Relaxed structures from a DFT study of Ni on Ti's site in TiO2 (I41/amd)

They can include metastable forms and reference structures, such as a clean host or a free molecule. Learned potentials proposed many of the starting structures, and made any amorphous part.

A periodic cell (NiO48Ti23, charge +1, net moment 3 μB), relaxed in DD-RSH-CAM with forces of up to 0.18 eV/Å left:
72
Lattice="0 0 9.58 -7.5551 7.5551 0 -9.4438 -1.8888 4.79" pbc="T T T"
Ti -3.792 2.826 1.169
Ti -7.548 6.585 1.237
O -9.446 6.595 1.632
O -5.706 2.823 1.652
O -7.606 2.774 3.2
O -3.84 2.839 3.201
O -11.329 6.647 3.173
O -7.554 6.614 3.166
Ti -5.65 -0.958 3.599
Ti -5.75 2.835 3.61
Ti -9.479 3.024 3.629
Ti -9.448 6.692 3.588
O -5.672 0.941 4.033
O -1.834 0.993 3.999
O -13.212 4.714 4.017
O -5.704 4.715 4.025
O -9.452 4.783 3.994
O -9.437 0.938 4.141
O -9.428 -1.031 5.548
O -9.454 2.906 5.549
O -9.436 6.649 5.544
O -5.643 -0.956 5.557
O -13.243 2.832 5.557
O -5.654 2.833 5.566
Ni -9.44 0.938 6.001
Ti -5.644 0.933 5.96
Ti -1.856 0.964 5.994
Ti -13.215 4.712 5.995
Ti -9.439 4.735 6.028
Ti -5.656 4.719 5.995
O -11.402 0.949 6.44
O -7.478 0.929 6.44
O -3.73 0.947 6.443
O -15.1 4.694 6.432
O -11.334 4.744 6.432
O -7.544 4.73 6.422
O -9.44 0.936 7.856
O -5.594 0.916 7.992
O -1.828 0.978 7.99
O -13.216 4.71 7.971
O -9.434 4.696 7.956
O -5.66 4.663 7.963
Ti -7.354 0.898 8.362
Ti -3.686 0.932 8.398
Ti -11.526 0.977 8.361
Ti -7.544 4.628 8.38
Ti -15.1 4.703 8.388
Ti -11.337 4.729 8.389
O -7.576 -0.944 8.795
O -11.296 2.816 8.797
O -7.589 2.769 8.789
O -3.754 2.821 8.822
O -7.53 6.535 8.784
O -11.278 6.602 8.815
O -15.095 4.722 10.348
O -11.346 4.71 10.347
O -7.56 4.67 10.334
O -7.536 0.922 10.352
O -3.788 0.931 10.356
O -11.351 0.953 10.353
Ti -7.555 -0.949 10.785
Ti -11.32 2.819 10.784
Ti -7.576 2.797 10.784
Ti -11.332 6.597 10.783
O -9.424 -0.967 11.217
O -5.668 -0.962 11.221
O -13.212 2.844 11.222
O -9.455 2.85 11.217
O -7.559 -0.926 12.773
O -11.318 2.792 12.773
Ti -9.401 -1.148 13.209
Ti -13.229 2.837 13.177

A periodic cell (NiO48Ti23, charge +1, net moment 5 μB), relaxed in DD-RSH-CAM with forces of up to 0.16 eV/Å left:
72
Lattice="0 0 9.58 -7.5551 7.5551 0 -9.4438 -1.8888 4.79" pbc="T T T"
Ti -3.761 2.822 1.184
Ti -7.554 6.615 1.223
O -5.687 2.83 1.649
O -9.444 6.6 1.631
O -7.591 2.787 3.187
O -3.827 2.833 3.199
O -11.327 6.636 3.174
O -7.554 6.623 3.162
Ti -5.648 -0.961 3.598
Ti -5.73 2.828 3.605
Ti -9.472 3.001 3.586
Ti -9.443 6.672 3.593
O -9.397 0.945 3.954
O -5.677 0.936 4.033
O -1.843 0.978 4.012
O -13.214 4.71 4.021
O -5.699 4.712 4.025
O -9.441 4.767 4.003
O -9.456 -0.982 5.526
O -9.473 2.861 5.537
O -5.65 -0.957 5.56
O -13.228 2.827 5.563
O -5.668 2.823 5.568
O -9.445 6.63 5.55
Ti -5.656 0.926 5.969
Ni -9.411 0.964 5.996
Ti -1.87 0.953 5.995
Ti -13.219 4.71 5.994
Ti -9.446 4.721 6.019
Ti -5.663 4.712 5.994
O -3.747 0.935 6.436
O -15.106 4.713 6.426
O -11.334 4.734 6.429
O -7.554 4.713 6.42
O -11.363 0.923 6.464
O -7.515 0.907 6.454
O -5.607 0.929 7.985
O -9.432 0.976 8.035
O -1.843 0.975 7.977
O -13.22 4.709 7.967
O -9.439 4.69 7.956
O -5.664 4.672 7.963
Ti -7.375 0.907 8.403
Ti -3.705 0.936 8.395
Ti -11.499 0.967 8.389
Ti -7.549 4.648 8.385
Ti -15.103 4.7 8.388
Ti -11.339 4.731 8.391
O -7.57 -0.945 8.806
O -11.308 2.818 8.805
O -7.575 2.785 8.801
O -3.746 2.821 8.825
O -11.286 6.604 8.814
O -7.537 6.55 8.788
O -15.098 4.714 10.348
O -11.35 4.714 10.347
O -7.553 4.692 10.338
O -11.365 0.949 10.368
O -7.516 0.927 10.368
O -3.785 0.933 10.356
Ti -7.551 -0.956 10.786
Ti -11.33 2.822 10.783
Ti -7.555 2.817 10.785
Ti -11.33 6.599 10.783
O -9.428 -0.983 11.203
O -5.663 -0.966 11.221
O -13.22 2.84 11.221
O -9.452 2.869 11.203
O -7.556 -0.936 12.765
O -11.321 2.798 12.762
Ti -9.41 -1.122 13.179
Ti -13.233 2.831 13.179

A periodic cell (NiO48Ti23, charge +4, net moment 6 μB), relaxed in HSE06 with forces of up to 0.38 eV/Å left:
72
Lattice="0 0 9.58 -7.5551 7.5551 0 -9.4438 -1.8888 4.79" pbc="T T T"
Ti -3.871 2.85 1.177
Ti -7.501 6.368 1.271
O -9.384 6.753 1.581
O -5.717 2.86 1.656
O -11.296 6.66 3.142
O -7.627 2.727 3.2
O -7.528 6.572 3.188
O -3.856 2.851 3.251
Ti -5.607 -0.969 3.582
Ti -5.766 2.81 3.631
Ti -9.521 3.046 3.567
Ti -9.419 6.716 3.551
O -9.46 4.804 3.935
O -9.616 0.855 4.008
O -5.635 0.923 3.999
O -1.777 1.021 3.983
O -13.216 4.721 4
O -5.713 4.688 4.045
O -9.393 2.946 5.499
O -9.465 6.667 5.527
O -5.617 -0.958 5.557
O -13.215 2.827 5.566
O -5.806 2.774 5.604
Ti -5.408 0.898 5.914
Ti -1.828 1.003 5.908
O -8.929 -0.648 6.043
O -7.992 0.215 5.958
Ni -9.714 1.223 5.97
Ti -13.194 4.7 5.987
Ti -5.668 4.658 6.01
Ti -9.455 4.83 6.009
O -3.706 0.97 6.369
O -15.087 4.672 6.42
O -11.321 4.719 6.406
O -7.564 4.781 6.439
O -11.445 0.895 6.48
O -5.792 0.932 7.793
O -1.875 1.036 7.975
O -9.343 1.131 7.96
O -13.215 4.722 7.973
O -5.698 4.727 7.996
O -9.437 4.807 7.959
Ti -7.573 4.673 8.349
Ti -11.537 1.027 8.397
Ti -3.724 0.967 8.419
Ti -15.08 4.662 8.395
Ti -11.343 4.761 8.381
Ti -7.448 0.918 8.608
O -7.606 -0.952 8.814
O -7.64 2.822 8.792
O -3.86 2.83 8.805
O -11.309 2.858 8.79
O -11.339 6.646 8.769
O -7.543 6.724 8.956
O -3.837 0.956 10.325
O -7.464 0.921 10.417
O -11.337 0.973 10.367
O -15.055 4.682 10.378
O -11.3 4.749 10.354
O -7.574 4.66 10.397
Ti -7.421 -1.078 10.779
Ti -11.353 2.86 10.775
Ti -11.267 6.617 10.755
Ti -7.602 2.781 10.853
O -9.417 -1.04 11.143
O -5.625 -0.989 11.181
O -13.244 2.798 11.201
O -9.468 2.853 11.184
O -7.547 -0.897 12.746
O -11.354 2.812 12.762
Ti -9.418 -1.055 12.952
Ti -13.256 2.849 13.173

A periodic cell (NiO48Ti23, charge +3, net moment 5 μB), relaxed in HSE06 with forces of up to 0.47 eV/Å left:
72
Lattice="0 0 9.58 -7.5551 7.5551 0 -9.4438 -1.8888 4.79" pbc="T T T"
Ti -3.872 2.831 1.143
Ti -7.56 6.348 1.259
O -5.722 2.858 1.611
O -9.44 6.611 1.618
O -7.606 2.779 3.166
O -3.857 2.858 3.196
O -11.336 6.619 3.164
O -7.559 6.59 3.189
Ti -5.65 -1.001 3.574
Ti -5.742 2.804 3.617
Ti -9.544 2.885 3.608
Ti -9.458 6.63 3.573
O -5.625 0.921 3.979
O -1.845 0.975 3.972
O -13.257 4.703 4.004
O -9.468 4.735 3.971
O -5.712 4.685 4.03
O -9.585 0.949 4.066
O -9.491 2.925 5.535
O -9.422 6.639 5.537
O -5.683 -0.971 5.552
O -13.204 2.813 5.564
O -5.734 2.779 5.581
O -8.312 -0.192 5.938
Ti -5.441 0.891 5.889
Ti -1.833 0.959 5.924
Ti -13.224 4.694 5.995
Ti -5.679 4.67 5.998
Ti -9.477 4.786 5.972
Ni -9.718 1.185 6.062
O -7.584 0.842 6.198
O -3.731 0.902 6.35
O -15.114 4.634 6.433
O -7.578 4.68 6.384
O -11.346 4.751 6.41
O -11.422 0.844 6.451
O -5.695 0.912 7.871
O -1.914 0.971 7.906
O -9.411 0.992 8.03
O -13.228 4.695 7.977
O -5.729 4.729 7.986
O -9.432 4.81 7.959
Ti -7.61 4.456 8.282
Ti -3.724 0.918 8.398
Ti -11.539 0.968 8.432
Ti -15.12 4.641 8.368
Ti -11.354 4.729 8.369
Ti -7.397 0.821 8.562
O -7.681 2.724 8.703
O -7.592 -0.988 8.78
O -11.285 2.828 8.77
O -3.844 2.822 8.79
O -11.339 6.611 8.786
O -7.565 7.206 9.277
O -3.817 0.931 10.331
O -7.594 4.634 10.251
O -11.327 4.708 10.346
O -7.422 0.918 10.378
O -11.432 0.955 10.357
O -15.134 4.682 10.38
Ti -7.478 -1.081 10.809
Ti -11.357 2.852 10.772
Ti -11.306 6.593 10.764
Ti -7.608 2.77 10.851
O -9.431 -0.869 11.137
O -5.643 -1.028 11.165
O -13.262 2.816 11.196
O -9.476 2.777 11.192
O -7.538 -0.9 12.7
O -11.373 2.856 12.741
Ti -9.457 -0.737 13.018
Ti -13.274 2.833 13.163

A periodic cell (NiO48Ti23, charge +1, net moment 5 μB), relaxed in HSE06 with forces of up to 0.19 eV/Å left:
72
Lattice="0 0 9.58 -7.5551 7.5551 0 -9.4438 -1.8888 4.79" pbc="T T T"
Ti -3.761 2.834 1.166
Ti -7.541 6.475 1.209
O -5.685 2.827 1.618
O -9.421 6.636 1.61
O -7.573 2.83 3.18
O -3.838 2.816 3.21
O -7.548 6.531 3.19
O -11.311 6.603 3.163
Ti -9.47 2.753 3.501
Ti -5.633 -0.963 3.592
Ti -5.724 2.834 3.601
Ti -9.424 6.572 3.581
O -9.44 0.936 3.969
O -5.682 0.931 4.015
O -1.833 0.955 3.997
O -13.21 4.714 4
O -5.663 4.72 4.007
O -9.457 4.692 4.052
O -5.61 -0.966 5.558
O -13.279 2.839 5.559
O -5.667 2.834 5.565
O -9.439 6.638 5.567
O -9.441 -0.941 5.707
O -9.436 2.814 5.705
Ti -5.672 0.929 5.956
Ti -1.917 1.005 5.972
Ti -13.216 4.713 5.984
Ti -5.661 4.704 5.972
Ti -9.448 4.845 5.999
Ni -9.439 0.937 6.055
O -3.75 0.94 6.407
O -11.315 4.653 6.391
O -7.57 4.691 6.401
O -15.12 4.783 6.392
O -7.464 0.918 6.453
O -11.414 0.958 6.452
O -9.44 0.935 8.048
O -5.595 0.939 8.001
O -1.861 0.926 7.968
O -13.216 4.711 7.951
O -5.678 4.708 7.955
O -9.441 4.777 7.979
Ti -11.49 0.929 8.361
Ti -7.387 0.943 8.36
Ti -3.71 0.927 8.391
Ti -15.114 4.724 8.385
Ti -11.324 4.704 8.384
Ti -7.565 4.74 8.371
O -7.58 -0.941 8.788
O -11.288 2.813 8.79
O -7.59 2.807 8.786
O -3.744 2.831 8.804
O -11.315 6.596 8.797
O -7.53 6.627 8.842
O -7.491 0.926 10.375
O -3.777 0.929 10.353
O -11.399 0.95 10.375
O -15.125 4.722 10.352
O -11.318 4.707 10.351
O -7.561 4.681 10.358
Ti -7.516 -0.964 10.77
Ti -11.357 2.837 10.772
Ti -7.517 2.761 10.763
Ti -11.325 6.613 10.763
O -5.647 -0.97 11.181
O -9.426 -0.9 11.198
O -9.453 2.782 11.197
O -13.233 2.854 11.184
O -7.527 -0.971 12.752
O -11.349 2.836 12.752
Ti -9.408 -0.885 13.078
Ti -13.244 2.834 13.172

A periodic cell (NiO48Ti23), relaxed in HSE06 with forces of up to 0.13 eV/Å left:
72
Lattice="0 0 9.58 -7.5551 7.5551 0 -9.4438 -1.8888 4.79" pbc="T T T"
Ti -3.772 2.828 1.189
Ti -7.551 6.608 1.216
O -9.447 6.591 1.616
O -5.701 2.833 1.65
O -7.602 2.769 3.201
O -3.842 2.833 3.232
O -7.549 6.624 3.167
O -11.328 6.652 3.185
Ti -5.647 -0.953 3.599
Ti -5.737 2.822 3.61
Ti -9.475 2.988 3.622
Ti -9.437 6.678 3.588
O -9.438 0.938 3.932
O -5.68 0.936 4.028
O -1.832 0.988 3.996
O -13.212 4.714 4.006
O -5.71 4.714 4.013
O -9.443 4.784 3.962
O -9.429 -1.043 5.527
O -9.454 2.919 5.528
O -9.447 6.642 5.545
O -5.644 -0.96 5.571
O -13.244 2.835 5.572
O -5.651 2.834 5.579
Ni -9.441 0.939 6
Ti -5.663 0.935 5.979
Ti -1.866 0.958 5.995
Ti -13.217 4.715 5.994
Ti -9.439 4.711 6.007
Ti -5.654 4.723 5.992
O -3.735 0.936 6.438
O -15.098 4.696 6.419
O -11.337 4.744 6.418
O -7.544 4.736 6.408
O -11.424 0.948 6.465
O -7.456 0.93 6.465
O -5.591 0.923 8.021
O -1.833 0.983 7.991
O -13.216 4.71 7.984
O -9.439 4.684 7.957
O -5.66 4.656 7.975
O -9.44 0.936 8.063
Ti -7.391 0.903 8.369
Ti -3.699 0.938 8.399
Ti -11.488 0.972 8.369
Ti -7.55 4.641 8.377
Ti -15.104 4.7 8.389
Ti -11.33 4.73 8.389
O -7.577 -0.947 8.792
O -11.293 2.821 8.793
O -7.592 2.776 8.787
O -3.744 2.825 8.819
O -7.539 6.532 8.753
O -11.269 6.603 8.803
O -7.548 4.677 10.338
O -7.519 0.922 10.388
O -3.793 0.93 10.367
O -11.366 0.953 10.389
O -15.086 4.716 10.355
O -11.356 4.715 10.353
Ti -7.569 -0.932 10.784
Ti -11.309 2.805 10.784
Ti -7.569 2.807 10.784
Ti -11.334 6.594 10.784
O -9.424 -0.986 11.183
O -5.662 -0.971 11.215
O -13.218 2.853 11.217
O -9.456 2.867 11.184
O -7.555 -0.922 12.778
O -11.323 2.788 12.777
Ti -9.405 -1.113 13.202
Ti -13.231 2.826 13.18

A periodic cell (NiO48Ti23, net moment 4 μB), relaxed in HSE06 with forces of up to 0.13 eV/Å left:
72
Lattice="0 0 9.58 -7.5551 7.5551 0 -9.4438 -1.8888 4.79" pbc="T T T"
Ti -3.776 2.825 1.185
Ti -7.551 6.602 1.222
O -5.703 2.832 1.65
O -9.449 6.59 1.617
O -7.601 2.772 3.203
O -3.838 2.835 3.224
O -11.329 6.648 3.185
O -7.551 6.614 3.173
Ti -5.649 -0.954 3.598
Ti -5.737 2.824 3.609
Ti -9.474 2.982 3.633
Ti -9.438 6.68 3.59
O -9.437 0.938 4.047
O -5.671 0.938 4.025
O -1.834 0.988 3.995
O -13.212 4.714 4.005
O -5.706 4.715 4.013
O -9.447 4.781 3.973
O -9.431 -1.051 5.539
O -9.452 2.926 5.54
O -9.447 6.645 5.548
O -5.644 -0.961 5.57
O -13.244 2.836 5.57
O -5.649 2.836 5.58
Ni -9.44 0.937 5.999
Ti -5.66 0.936 5.976
Ti -1.866 0.959 5.996
Ti -13.216 4.714 5.995
Ti -9.437 4.717 6.012
Ti -5.653 4.724 5.992
O -11.428 0.948 6.449
O -3.733 0.94 6.438
O -15.097 4.696 6.42
O -11.337 4.743 6.42
O -7.542 4.738 6.408
O -7.451 0.932 6.45
O -9.44 0.935 7.941
O -5.595 0.92 8.014
O -1.832 0.979 7.993
O -13.216 4.71 7.986
O -9.437 4.693 7.962
O -5.66 4.66 7.975
Ti -7.397 0.903 8.355
Ti -3.699 0.937 8.399
Ti -11.482 0.972 8.355
Ti -7.55 4.639 8.38
Ti -15.103 4.701 8.389
Ti -11.33 4.729 8.389
O -7.58 -0.945 8.79
O -11.29 2.819 8.792
O -7.588 2.774 8.785
O -3.754 2.824 8.815
O -7.535 6.536 8.763
O -11.273 6.602 8.803
O -7.552 4.674 10.339
O -7.528 0.923 10.378
O -3.797 0.928 10.369
O -11.358 0.953 10.377
O -15.088 4.718 10.356
O -11.354 4.713 10.355
Ti -7.57 -0.932 10.785
Ti -11.308 2.806 10.785
Ti -7.569 2.805 10.785
Ti -11.336 6.594 10.784
O -9.425 -0.977 11.192
O -5.664 -0.969 11.214
O -13.216 2.851 11.215
O -9.455 2.859 11.192
O -7.557 -0.92 12.779
O -11.32 2.785 12.778
Ti -9.405 -1.108 13.214
Ti -13.231 2.828 13.178

A periodic cell (NiO48Ti23, charge -1, net moment 3 μB), relaxed in HSE06 with forces of up to 0.14 eV/Å left:
72
Lattice="0 0 9.58 -7.5551 7.5551 0 -9.4438 -1.8888 4.79" pbc="T T T"
Ti -3.738 2.825 1.205
Ti -7.558 6.632 1.205
O -5.669 2.832 1.627
O -9.448 6.596 1.625
O -7.551 2.827 3.184
O -3.777 2.821 3.187
O -11.33 6.6 3.184
O -7.551 6.607 3.185
Ti -5.665 -0.948 3.598
Ti -9.436 2.807 3.626
Ti -5.657 2.829 3.588
Ti -9.441 6.599 3.611
O -9.416 0.933 4.011
O -5.664 0.938 4.014
O -1.888 0.938 4.014
O -13.211 4.715 4.012
O -9.434 4.718 4.012
O -5.659 4.717 4.014
O -9.461 -0.988 5.578
O -5.665 -0.954 5.573
O -13.232 2.835 5.572
O -5.656 2.835 5.574
O -9.465 2.857 5.575
O -9.445 6.611 5.571
Ni -9.435 0.933 5.994
Ti -5.69 0.945 5.994
Ti -1.884 0.935 5.994
Ti -13.218 4.716 5.994
Ti -9.438 4.679 5.994
Ti -5.661 4.715 5.993
O -3.764 0.944 6.42
O -11.36 0.964 6.414
O -7.514 0.958 6.411
O -15.104 4.718 6.416
O -11.337 4.73 6.417
O -7.547 4.723 6.412
O -9.436 0.914 7.978
O -5.653 0.931 7.977
O -1.879 0.931 7.974
O -13.217 4.708 7.977
O -9.44 4.699 7.973
O -5.66 4.705 7.971
Ti -11.309 0.933 8.362
Ti -7.566 0.94 8.363
Ti -3.776 0.937 8.382
Ti -15.108 4.719 8.391
Ti -11.328 4.711 8.391
Ti -7.551 4.717 8.397
O -7.538 -0.954 8.806
O -11.321 2.826 8.807
O -7.542 2.821 8.803
O -3.758 2.826 8.805
O -11.318 6.601 8.806
O -7.543 6.595 8.801
O -11.328 0.94 10.368
O -7.559 0.935 10.369
O -3.78 0.933 10.367
O -15.109 4.716 10.365
O -11.339 4.715 10.365
O -7.558 4.706 10.359
Ti -7.564 -0.937 10.785
Ti -11.312 2.81 10.785
Ti -7.548 2.827 10.785
Ti -11.328 6.603 10.785
O -9.437 -0.943 11.199
O -5.663 -0.947 11.204
O -13.217 2.835 11.204
O -9.442 2.826 11.2
O -7.548 -0.963 12.762
O -11.328 2.818 12.762
Ti -9.441 -0.936 13.205
Ti -13.214 2.825 13.177

A periodic cell (NiO48Ti23, charge +1, net moment 1 μB), relaxed in HSE06 with forces of up to 0.22 eV/Å left:
72
Lattice="0 0 9.58 -7.5551 7.5551 0 -9.4438 -1.8888 4.79" pbc="T T T"
Ti -3.765 2.84 1.151
Ti -7.548 6.46 1.268
O -5.66 2.837 1.6
O -9.423 6.69 1.619
O -3.732 2.836 3.125
O -7.541 2.807 3.184
O -7.553 6.509 3.214
O -11.316 6.591 3.165
Ti -5.65 -0.944 3.588
Ti -9.438 2.82 3.649
Ti -5.657 2.852 3.573
Ti -9.449 6.621 3.617
O -1.848 0.945 4.003
O -5.624 0.956 3.989
O -13.197 4.73 4.005
O -5.624 4.726 4.007
O -9.448 4.678 4.057
O -9.444 0.898 4.159
O -5.66 -0.938 5.551
O -13.233 2.849 5.563
O -9.435 2.808 5.626
O -5.672 2.847 5.553
O -9.45 6.618 5.58
O -9.44 -0.831 5.901
Ti -5.684 0.952 5.938
Ni -9.443 1.006 6.022
Ti -1.929 0.956 5.974
Ti -13.216 4.731 5.984
Ti -9.444 4.718 6.02
Ti -5.647 4.728 5.983
O -11.289 0.941 6.347
O -7.596 0.941 6.343
O -3.787 0.962 6.378
O -11.333 4.73 6.423
O -7.543 4.748 6.421
O -15.122 4.79 6.404
O -5.703 0.947 7.912
O -9.437 1.054 7.866
O -1.905 0.962 7.961
O -13.223 4.73 7.964
O -9.434 4.754 7.98
O -5.662 4.764 7.965
Ti -11.332 0.963 8.335
Ti -7.554 0.96 8.329
Ti -3.789 0.942 8.368
Ti -15.1 4.735 8.398
Ti -11.345 4.717 8.394
Ti -7.541 4.721 8.363
O -7.585 -0.93 8.791
O -11.331 2.845 8.801
O -3.798 2.844 8.78
O -7.531 2.862 8.797
O -11.345 6.62 8.793
O -7.55 6.706 8.909
O -7.576 0.946 10.327
O -11.314 0.951 10.332
O -3.788 0.954 10.33
O -15.107 4.737 10.353
O -11.297 4.73 10.368
O -7.566 4.704 10.387
Ti -7.509 -0.935 10.766
Ti -11.306 2.815 10.786
Ti -7.55 2.784 10.786
Ti -11.311 6.612 10.761
O -9.442 -0.921 11.232
O -5.656 -0.928 11.182
O -13.209 2.844 11.198
O -9.431 2.801 11.232
O -7.538 -0.926 12.754
O -11.319 2.799 12.764
Ti -9.439 -0.934 13.096
Ti -13.207 2.851 13.161

A periodic cell (NiO48Ti23, charge +4, net moment 4 μB), relaxed in DD-RSH-CAM with forces of up to 0.19 eV/Å left:
72
Lattice="0 0 9.58 -7.5551 7.5551 0 -9.4438 -1.8888 4.79" pbc="T T T"
Ti -3.873 2.874 1.172
Ti -7.495 6.402 1.284
O -9.388 6.7 1.609
O -5.704 2.865 1.66
O -11.298 6.66 3.146
O -7.615 2.776 3.188
O -3.857 2.847 3.243
O -7.531 6.548 3.191
Ti -5.606 -0.95 3.593
Ti -5.76 2.828 3.63
Ti -9.508 3.063 3.553
Ti -9.425 6.704 3.563
O -9.594 0.851 3.958
O -5.634 0.941 4.008
O -1.797 1.017 3.996
O -13.211 4.737 4.016
O -5.693 4.704 4.048
O -9.466 4.804 3.969
O -9.407 2.908 5.49
O -9.452 6.66 5.537
O -5.601 -0.93 5.552
O -13.246 2.849 5.557
O -5.749 2.788 5.59
O -8.222 -0.067 5.92
Ti -5.366 0.92 5.913
Ti -1.812 1 5.909
Ni -9.75 1.199 5.924
O -9.274 -0.796 5.999
Ti -13.194 4.724 5.988
Ti -5.657 4.677 6.006
Ti -9.452 4.823 6.02
O -3.674 0.977 6.397
O -15.094 4.719 6.431
O -11.322 4.728 6.415
O -7.556 4.757 6.439
O -11.448 0.995 6.502
O -5.796 0.938 7.765
O -9.31 1.114 7.939
O -9.436 4.785 7.949
O -1.846 1.011 7.975
O -13.212 4.73 7.964
O -5.687 4.726 7.975
Ti -11.555 1.031 8.414
Ti -3.672 0.968 8.432
Ti -15.078 4.676 8.397
Ti -7.56 4.673 8.351
Ti -11.345 4.761 8.385
Ti -7.421 0.928 8.615
O -7.59 -0.937 8.83
O -7.614 2.819 8.812
O -3.831 2.839 8.819
O -11.327 2.859 8.808
O -11.329 6.655 8.788
O -7.535 6.677 8.925
O -3.784 0.966 10.328
O -11.308 4.755 10.342
O -7.447 0.936 10.418
O -11.332 0.977 10.366
O -15.045 4.698 10.366
O -7.544 4.674 10.377
Ti -7.415 -1.058 10.781
Ti -7.588 2.815 10.841
Ti -11.347 2.864 10.781
Ti -11.269 6.618 10.767
O -9.41 -1.049 11.153
O -5.621 -0.972 11.196
O -13.233 2.818 11.214
O -9.461 2.885 11.193
O -7.542 -0.916 12.735
O -11.344 2.836 12.756
Ti -9.401 -1.1 12.959
Ti -13.246 2.866 13.175

A periodic cell (NiO48Ti23, charge +3, net moment 1 μB), relaxed in DD-RSH-CAM with forces of up to 0.19 eV/Å left:
72
Lattice="0 0 9.58 -7.5551 7.5551 0 -9.4438 -1.8888 4.79" pbc="T T T"
Ti -3.827 2.85 1.168
Ti -7.523 6.377 1.253
O -5.711 2.817 1.625
O -9.402 6.683 1.623
O -11.306 6.607 3.138
O -7.596 2.773 3.169
O -3.818 2.847 3.179
O -7.543 6.567 3.188
Ti -9.518 2.902 3.508
Ti -5.623 -0.968 3.583
Ti -5.709 2.806 3.601
Ti -9.428 6.657 3.564
O -5.615 0.927 3.99
O -1.85 0.987 4.01
O -13.241 4.719 4.009
O -5.683 4.696 4.04
O -9.577 0.977 4.147
O -9.457 4.725 4.056
O -5.586 -0.966 5.542
O -13.247 2.83 5.539
O -5.751 2.782 5.559
O -9.42 6.696 5.56
O -9.471 2.921 5.719
O -8.699 -0.705 5.761
Ti -5.422 0.911 5.917
Ti -1.812 1.048 5.949
Ni -9.625 1.068 6.024
Ti -13.212 4.704 5.983
Ti -5.688 4.674 5.987
Ti -9.457 4.943 6.041
O -7.835 0.202 6.137
O -11.427 0.967 6.429
O -3.718 0.978 6.403
O -15.091 4.659 6.432
O -11.306 4.681 6.409
O -7.595 4.659 6.421
O -5.917 0.946 7.717
O -9.425 1.039 7.856
O -1.889 1 7.973
O -13.214 4.728 7.952
O -5.718 4.767 7.959
O -9.437 4.872 7.993
Ti -11.433 0.994 8.34
Ti -3.665 0.962 8.409
Ti -7.584 4.599 8.36
Ti -15.093 4.673 8.39
Ti -11.35 4.749 8.39
Ti -7.614 0.858 8.459
O -7.584 -0.988 8.832
O -7.604 2.83 8.794
O -3.862 2.829 8.791
O -11.346 2.858 8.806
O -11.379 6.646 8.787
O -7.564 6.877 9.045
O -7.571 0.923 10.319
O -11.324 0.98 10.343
O -3.773 0.956 10.325
O -11.315 4.743 10.344
O -15.127 4.691 10.381
O -7.572 4.664 10.357
Ti -7.474 -1.042 10.787
Ti -7.549 2.758 10.814
Ti -11.391 2.864 10.762
Ti -11.306 6.624 10.762
O -5.645 -0.961 11.178
O -9.422 -0.892 11.247
O -13.259 2.798 11.192
O -9.473 2.844 11.226
O -7.519 -0.895 12.731
O -11.375 2.865 12.742
Ti -9.376 -0.835 13.115
Ti -13.274 2.848 13.168

A periodic cell (NiO48Ti23, charge +3, net moment 3 μB), relaxed in DD-RSH-CAM with forces of up to 0.13 eV/Å left:
72
Lattice="0 0 9.58 -7.5551 7.5551 0 -9.4438 -1.8888 4.79" pbc="T T T"
Ti -3.846 2.867 1.187
Ti -7.504 6.405 1.271
O -5.688 2.823 1.631
O -9.394 6.651 1.626
O -7.57 2.84 3.185
O -3.795 2.853 3.187
O -11.291 6.622 3.157
O -7.532 6.564 3.194
Ti -9.461 2.901 3.49
Ti -5.596 -0.95 3.6
Ti -5.675 2.854 3.607
Ti -9.414 6.628 3.566
O -5.635 0.948 3.995
O -1.844 0.994 4.032
O -13.207 4.726 4.011
O -5.658 4.73 4.032
O -9.442 0.966 4.069
O -9.438 4.739 4.058
O -5.584 -0.943 5.533
O -13.255 2.846 5.543
O -5.669 2.827 5.545
O -9.445 6.688 5.567
O -9.465 2.902 5.699
O -9.277 -0.958 5.762
Ti -5.402 0.949 5.908
Ni -9.718 1.026 5.883
Ti -1.813 1.051 5.918
Ti -13.202 4.721 5.982
Ti -5.662 4.697 5.991
Ti -9.446 4.929 6.043
O -8.216 -0.299 6.114
O -11.438 1.032 6.429
O -15.082 4.697 6.438
O -11.306 4.683 6.41
O -7.573 4.701 6.426
O -3.697 0.993 6.51
O -6.285 0.969 7.461
O -9.438 1.023 7.854
O -1.791 1.002 8.037
O -5.684 4.736 7.958
O -13.198 4.763 7.959
O -9.438 4.865 7.98
Ti -11.385 1.025 8.356
Ti -15.068 4.715 8.399
Ti -7.553 4.719 8.37
Ti -11.337 4.763 8.391
Ti -7.754 0.97 8.522
Ti -3.499 0.973 8.47
O -3.841 2.82 8.805
O -11.334 2.867 8.816
O -11.363 6.673 8.797
O -7.593 -0.96 8.87
O -7.629 2.87 8.855
O -7.515 6.68 8.898
O -11.314 4.76 10.345
O -7.587 0.949 10.392
O -11.302 0.989 10.355
O -3.702 0.966 10.372
O -15.074 4.702 10.384
O -7.526 4.686 10.381
Ti -7.437 -1.014 10.751
Ti -7.538 2.801 10.81
Ti -11.381 2.888 10.78
Ti -11.294 6.634 10.773
O -9.411 -0.951 11.219
O -5.622 -0.921 11.183
O -13.229 2.827 11.201
O -9.459 2.882 11.223
O -7.5 -0.938 12.756
O -11.347 2.837 12.758
Ti -9.311 -0.958 13.054
Ti -13.241 2.853 13.175
